Calculated properties

With r²SCAN, we obtain for TaCu₅Al₄ in P4/mmm, no. 123 a formation energy of -0.17 eV/atom.
With GGA-PBEsol, we obtain for Sc₄Cu₃Ru in Im3̄m, no. 229 a formation energy of -0.34 eV/atom.
Calculations on Ca₂RuZnO₆ in I4/m, no. 87 with r²SCAN yield a formation energy of -2.04 eV/atom.
With DFT-LDA, we obtain for NiAs-type AlP (at 4 GPa) a density of states within about 0.2 eV of the Fermi level of 0.163 states/eV per atom and a mean Fermi velocity of 6.214 10⁵ m/s.
With HSE, we obtain for MnPb₄ in Im3̄m, no. 229 a computed band gap of 0.00 eV.
Calculations on LaFe2C2 in I4/mmm with GGA-PBEsol (remark: without LO-TO splitting) yield a highest zone-center phonon frequency of 610 cm-1.
With HSE, we obtain for rock-salt TiN in Fm-3m a density of states within about 0.4 eV of the Fermi level of 0.321 states/eV per atom.
Calculations on MgGePAs in I2₁2₁2₁, no. 24 with GGA-PBEsol yield a bulk modulus of 62 GPa.
With PET-OMAD-S (machine-learned potential), we obtain for MgCdZnO₃ in P2₁/m, no. 11 a shear modulus (Hill average) of 58.14 GPa, a Young's modulus (Hill average) of 155.2 GPa, a Poisson's ratio (Hill average) of 0.335, a longitudinal speed of sound in a polycrystal of 6.015 km/s, a transverse speed of sound in a polycrystal of 2.997 km/s and an elastic Debye temperature of 454.4 K.
Calculations on CuSnAs in P6₃mc, no. 186 with LAK (remark: doubtful: it includes the strain energy of another functional's geometry) yield a formation energy of 0.15 eV/atom.
Calculations on Mg₃HgSe₄ in P4̄3m, no. 215 with GGA-PBEsol yield an elastic constant C44 of 21.56 GPa, a Poisson's ratio (Hill average) of 0.363, a longitudinal speed of sound in a polycrystal of 3.861 km/s, a transverse speed of sound in a polycrystal of 1.793 km/s and an elastic Debye temperature of 200.8 K.
Experiment gives unstrained HfSe2 (1T, P-3m1) a smallest direct gap of 2.02 eV (reflectivity). Calculations on 1T-HfSe₂ (+5.4% shear strain between [1-100] and [11-20]) with HSE yield a computed smallest direct gap of 1.814 eV.